Calculated properties

[r2SCAN+rVV10] klockmannite CuSe: lattice parameter along the a axis = 3.969 angstrom, cell parameter along the c axis = 17.228 angstrom; vs observed: a = 3.94, c = 17.25 Å (covellite type (B18))
[PBEsol] cubic V3Si: lattice parameter along the a axis = 4.649 angstrom; vs observed: a = 4.721 Å (A15 (beta-W type), X-ray diffraction)
[PBE] monoclinic Ag2MoI4O14 (space group C2/c, monoclinic): lattice parameter along the a axis = 12.738 angstrom, b-axis lattice constant = 5.900 angstrom, cell parameter along the c axis = 17.799 angstrom, angle β between lattice vectors a and c = 98.23 deg
[PBE+U] orthorhombic KFeO2 (space group Pbca, orthorhombic): lattice parameter along the a axis = 5.713 angstrom, b-axis lattice constant = 11.415 angstrom, cell parameter along the c axis = 16.070 angstrom; vs observed: a = 5.577, b = 11.227, c = 15.89 Å (diffraction, on the paper's own axes)